Simulation summary

PET-OMAD-S (machine-learned potential) gives Ta2MoN3 [P-6m2] (pressure: 4 GPa) an atomic volume of 10 Å³ per atom.

GW (G0W0 from PBE) gives half-Heusler HfNiSi (under biaxial strain of -1.5% in the (001) plane) a calculated direct band gap of 1.891 eV.

GW (G0W0 from PBE) gives Al4Te2SeS [P3m1] (lattice fixed to that of Ga4Te2SeS) a calculated direct band gap of 1.694 eV.

GGA-PBE gives ZrTi3O8 [C222] (-1% uniaxial deformation along [001]) a longest O–neighbour distance in the first coordination sphere of 2.131 angstrom and an average transverse strain of 0.419 %.

AM05 predicts that Cs2SnGeCl6 [Pm] has a heat of formation of -1.6 eV per atom.

rVV10 gives Ge2Ga2Te5 [P-3m1] (on the lattice of Ge2Sc2Te5) (remark: without LO-TO splitting) a highest-frequency Γ mode without LO–TO splitting of 162 cm^-1.

As measured, YNbO4 (monoclinic fergusonite, C2/c) at ambient pressure has a band gap of 4.56 eV (powder, 300 K, diffuse reflectance). GGA-PBE predicts that YNbO4 (yttrium niobate) [I-4m2] (pressure: 8 GPa) has a calculated direct band gap of 2.449 eV.

GGA-PBE gives InGa2AlO6 [Cm] (sheared by +1.5% between the [001] and [010] axes) a mean NN distance of 1.874 angstrom, a minimum first-shell coordination distance d_min of Ga of 1.830 angstrom and a longest Ga–neighbour distance in the first coordination sphere of 2.209 angstrom.

GGA-PBE gives Sr3CrN3 [P63/m] an atomic volume of 20 Å³ per atom.

GGA-PBE gives SnGe [I-4m2] (+2.4% uniaxial strain along [110]) an atomic volume of 24 Å³ per atom.

LDA predicts that Ta2NbPS10 [Pmm2] has a calculated E_gap of 0.0 eV.

PET-OMAD-S (machine-learned potential) gives ZrTiSi2 [Pmc21] (+0.5% uniaxial strain along [001]) an E_strained − E_unstrained of 0.215 meV/atom and a uniaxial tensile stress (negative in compression) of 0.807 GPa.

r²SCAN gives Na4CuCrF8 [P4/mmm] a magnetization M of 0.3 μB/atom.

When unstrained V5B2Si (I4/mcm) is measured, the volume is 11.38 Å³/atom (diffraction). GGA-PBEsol gives V5B2Si T2 phase (+2.4% uniaxial deformation along [100]) an atomic volume of 11 Å³ per atom.

GGA-PBEsol predicts that Ti2MoRu [P4/mmm] has an atomic volume of 15 Å³ per atom.

GGA-PBEsol predicts that Cd2SSe [R3m] has an atomic volume of 26 Å³ per atom.

GFN1-xTB (tight binding) gives Ga2AlP2As [P3m1] (-2.4% biaxial strain in the (0001) plane) an atomic volume of 22 Å³ per atom.

SevenNet-0 (machine-learned potential) predicts that a sheet of TiVO4 (-0.8% biaxial strain in its plane) has an E_strained − E_unstrained of 1.539 meV/atom and an avg. in-plane σ2D (tension > 0) of -1.211 N/m.

MACE-MPA-0 (machine-learned potential) gives Ga4N2PAs [P3m1] an atomic volume of 17 Å³ per atom.

GGA-PBEsol predicts that Nb3WO8 [Cmmm] has a density of states within about 0.4 eV of the Fermi energy of 0.447 states/eV per atom.

GGA-PBE predicts that Cd2SeTe [P-4m2] has a lattice constant a of 4.543 angstrom, a unit-cell parameter c of 6.398 angstrom, a crystal density of 5.425 g/cm³ and a mean NN distance of 2.748 angstrom.

r²SCAN gives GeBi2Se2Te2 [Imm2] a heat of formation of -0.2 eV per atom.

SevenNet-l3i5 (machine-learned potential) gives HfNbO4 [I-4m2] an elastic stiffness coefficient c44 of 23.19 GPa, a ν_VRH of 0.422, a longitudinal wave speed cL in a polycrystal of 5.668 km/s, a polycrystalline transverse sound velocity of 2.081 km/s and an elastic Debye temperature θD of 292.1 K.

PW91 predicts that Hg2TeS [R-3m] has a density of states within about 0.2 eV of the Fermi energy of 0.511 states/eV per atom and a ⟨vF⟩ of 5.780 10⁵ m/s.

GW (G0W0 from PBE) predicts that Be2YN2Cl [P-6m2] (under biaxial strain of -0.8% in the (0001) plane) has a calculated E_gap of 2.6 eV.

rev-vdW-DF2 predicts that Pb2CdCl6 [P3m1] has an atomic volume of 29 Å³ per atom.

PBE+D3(BJ) gives Au2WS4 [P-42m] (-3% uniaxial deformation along [110]) (remark: doubtful) a direction-averaged optical dielectric constant of 7.313 and a n∞ (orientational average) of 2.704.

GGA-PBEsol gives SnGeO4 [Cmmm] a lattice constant a of 6.456 angstrom, a lattice parameter b of 6.560 angstrom, a unit-cell parameter c of 3.054 angstrom, a crystal density of 6.557 g/cm³, a mean NN distance of 1.932 angstrom and a minimum first-shell coordination distance d_min of Sn of 2.029 angstrom.

revPBE gives Pt2GeSi [Pmn21] a density of states within about 0.2 eV of the Fermi energy of 0.246 states/eV per atom.

Experimentally, unstrained WS2 (3R, R3m) has an optical gap of 2.07 eV. HSE06@PBE predicts that 3R-tungsten disulfide (+0.8% uniaxial deformation along [11-20]) has a calculated E_gap of 1.3 eV.

GGA-PBEsol gives Si2COS [Cc] (-1.6% uniaxial deformation along [010]) (remark: doubtful) an average electron effective mass of 0.62 mₑ.

HSE06@PBE gives a two-dimensional crystal of SnSe (tin selenide) (in-plane strain: +1%, biaxial) an E_vac − E_VBM of 4.8 eV.